First-principles data

Calculations on Y7Pd2S2 (010) in Imm2, no. 44 (22.3 Å thin film) with HSE06 yield a work function Φ of 3.61 eV. With LDA, we obtain for W2Te3S in Cm, no. 8 (remark: doubtful: it includes the strain energy of another functional's geometry) a heat of formation of -0.28 eV per atom. Calculations on a neutral Mn monovacancy (VMn) (site 2 of 3) in Mn5Co3 in Cmmm, no. 65 (32-site supercell, μ_Co at the Co-rich limit) with PBEsol (remark: doubtful: the cells may be in different spin or electronic states, so their differences needn't come from the stated change) yield a defect formation enthalpy ΔHf of 1.11 eV. Calculations on tetragonal sodium thioantimonate with r²SCAN yield a volume per atom of 23.3 Å3/atom. Experiment gives it a volume of 23.39 Å³/atom (diffraction). With PBEsol, we obtain for PtCu2Al in I-4m2, no. 119 a theoretical E_gap of 0.00 eV. With HSE12, we obtain for Pb3ZnSSe3 in Amm2, no. 38 a theoretical E_gap of 1.12 eV. With r²SCAN, we obtain for ThTi2O6 in C2/m a static dielectric constant κ of 31.0. With HSE06, we obtain for a (001)-oriented slab of Sc3Ga2N5 (~8 Å thick ({110} of the parent cubic lattice)) a theoretical smallest valence-to-conduction band gap at the same k-point of 0.898 eV. With EAM (force field), we obtain for FeAu4 in I4/mmm, no. 139 a single-crystal elastic constant C44 of 51.53 GPa, a polycrystalline Poisson's ratio ν (Hill average) of 0.400, a longitudinal wave velocity of the polycrystalline aggregate of 3.457 km s⁻¹, an aggregate shear-wave velocity VS of 1.414 km s⁻¹ and a θD^el of 190.1 K. Calculations on Ta substituting for Zn in wurtzite ZnS in P63mc (1 in 18) with SevenNet-l3i5 (machine-learned potential) yield a substitution energy E_sub of 1.75 eV. With TM, we obtain for Ca3MgMo4O16 in C2, no. 5 (remark: doubtful) a CBM effective mass of 4.70 m0. With rVV10, we obtain for a free-standing 2D crystal of In2Sb2Se3Te3 in P1, no. 1 (layer count 1) an electronic density of states near the Fermi level (within about 0.2 eV) of 0.358 states/eV per atom.